Simulation summary

PBE predicts that InGa2AlP4 (Cm) ((010) plane strained biaxially by -1%) has a calculated Eg^dir of 1.519 eV.
TASK predicts that SnS (Pnma) (-1.6% biaxial strain in the (010) plane) has a calculated Eg^dir of 1.514 eV. In the lab, unstrained SnS (alpha-SnS, orthorhombic Pnma) shows a smallest direct gap of 1.3 eV (single crystal, 300 K, spectroscopic ellipsometry).
PBEsol predicts that BaPbTi2O6 (Fm-3m) has a calculated Eg^dir of 1.858 eV.
PW91 predicts that In2O3 (P3121) has a calculated Eg^dir of 0.491 eV. In the lab, In2O3 (Ia-3) shows a band gap of 2.7 eV.